| Crystal | Symmetry | Case | Theory | Theoretical Eg^dir [eV] | lab value |
|---|---|---|---|---|---|
| 2H-MoTe2 | P63/mmc | +2% uniaxial strain along [0001] | LDA | 1.010 | MoTe2 (P63/mmc): smallest direct gap = 1.06 eV (roughly, as the A exciton's energy, at an unstated temperature, by spectroscopic ellipsometry, on exfoliated multilayer flakes) |